Calculated properties

crystal; symmetry; case; method; remark; result; measured
SrLuPt2Ga2; P-3m1; -; HSE06 hybrid DFT; -; bulk modulus K 81 GPa; -
In7As2Sb5; #160; -; r2SCAN meta-GGA; -; "unit-cell parameter a 4.549 Å; lattice parameter c 78.00 Å; density 5.569 g/cm^3; mean NN distance 2.753 Å"; -
Ni8SnGe; #12; -; MACE-MPA-0 (machine-learned potential); -; volume 13.3 Å3/atom; -
Cs2KRbAu2P2; Pm; -; r2SCAN meta-GGA; -; "mh* (harmonic average over directions) 1.957 m_0; highest zone-center phonon frequency of the computed cell 300.4 cm⁻¹; E_mix (ref. Cs3RbAu2P2 and K3RbAu2P2, both Pm) 11.74 meV atom⁻¹"; -
SrAg5; #191; +1.5% isotropic strain within the (11-20) plane; HSE06 hybrid DFT; without LO-TO splitting; highest Γ-point phonon frequency 173 cm⁻¹; -
Ti4Se7S; #8; -; r2SCAN+rVV10; -; electronic DOS in a window of about ±0.4 eV centered on the Fermi energy 0.295 states/eV per atom; -
VCoSb; #216; under 2.5 GPa pressure; DFT-LDA; -; total magnetic moment per atom 0.33 μB per atom; VCoSb (C1b, F-43m) at ambient pressure: saturation moment per atom = 0.06 μB (annealed at 850 C, weak itinerant ferromagnet, static magnetization)
Sc6InGa2S3; #12; -; r2SCAN+rVV10; -; heat of formation -1.39 eV atom⁻¹; -
YCo2SiAs; #42; -; DFT (PBEsol); -; total magnetic moment per atom 0.15 μB per atom; -
NbSnO4; #198; -; DFT (PBEsol); -; electronic DOS in a window of about ±0.4 eV centered on the Fermi energy 0.203 states/eV per atom; -
Pt2CuAl; #65; -; GAM; without LO-TO splitting; highest Γ-point phonon frequency 292 cm⁻¹; -
Ba2LuAsO6; Fm-3m; -; DFT (PBEsol); -; "average ε∞ 4.612; static refractive index n(0) averaged over directions 2.147; signed birefringence (nε − nω) 0.000"; -
Ba2IrZnN; P4/mmm; -2% uniaxial strain along [110]; N12; -; volume 24.7 Å3/atom; -
Cd2PbS2Se; #1; -; HSE06 hybrid DFT; without LO-TO splitting; highest Γ-point phonon frequency 276 cm⁻¹; -
Sc2HfN3; #164; -; DFT (PBEsol); -; bulk modulus K 233 GPa; -
BaMnSn; #129; -; PBEsol+DMFT; -; "largest local d moment surviving at long times in the paramagnet 4.720 Bohr magnetons; instantaneous d-shell moment (maximum over sites) 4.753 Bohr magnetons"; -
SrHN; #107; -; optB88-vdW; -; bulk modulus K 60 GPa; -
BaAg2SiSe4; #23; -; DFT (PBEsol); -; elastic-constant Debye temperature TD 185.8 K; -
FeCoNiZnN; #47; -; optB86b-vdW; -; total magnetic moment per atom 0.62 μB per atom; -
PdAu2Sn4; #166; +3% [0001] uniaxial strain; r2SCAN+SOC; -; volume 23.0 Å3/atom; -
La6Al2O; #225; +0.75% [110] uniaxial strain; r2SCAN meta-GGA; -; "density 5.770 g/cm^3; mean NN distance 2.745 Å; minimum first-shell coordination distance d_min of Al 3.570 Å; distance from Al to its farthest first-shell neighbor 3.604 Å; mean lateral strain ε_lat -0.181 %"; -
TaPt2; #71; shear strain of +1.2% between the [100] and [010] directions; HSE06 hybrid DFT; without LO-TO splitting; highest Γ-point phonon frequency 175 cm⁻¹; -
CaO; -; -; PBEsol+D3(BJ); -; theoretical direct band gap 3.882 eV; smallest direct gap = 7.08 eV (assigned to Γ though others put the least direct gap at X, at an unstated temperature)
Na3WO3F3; #146; -; DFT (PBEsol); without LO-TO splitting; highest Γ-point phonon frequency 913 cm⁻¹; -
InAl3As2Sb2; #160; +3% isotropic strain within the (0001) plane; HSE06 hybrid DFT; without LO-TO splitting; highest Γ-point phonon frequency 359 cm⁻¹; -
In4P3As; #156; +1.6% [0001] uniaxial strain; HSE06 hybrid DFT; -; mean lateral strain ε_lat -0.334 %; -
Nb4Rh4Sn3Sb; #215; +1% isotropic strain within the (111) plane; DFT-LDA; -; electronic DOS in a window of about ±0.4 eV centered on the Fermi energy 0.891 states/eV per atom; -
AlBP2; #160; uniaxial ε_[0001] = +2%, ε⊥ = 0; DFT (PBEsol); -; "energy difference ΔE with respect to the unstrained lattice 5.363 meV atom⁻¹; axial stress under uniaxial loading (tensile positive) 5.373 GPa"; -
Hg4SSeTe2; #121; +2.4% [110] uniaxial strain; BEEF-vdW; without LO-TO splitting; highest Γ-point phonon frequency 198 cm⁻¹; -
SrBi2O4; R-3m; +4.5% uniaxial strain along [11-20]; CAM-B3LYP; -; theoretical energy gap 5.60 eV; -
YScCu2O2Se2; #99; -; SevenNet-0+D3(BJ) (machine-learned potential); -; volume 15.1 Å3/atom; -
La3AsS2; #71; -; SevenNet-0 (machine-learned potential); -; heat of formation -2.00 eV atom⁻¹; -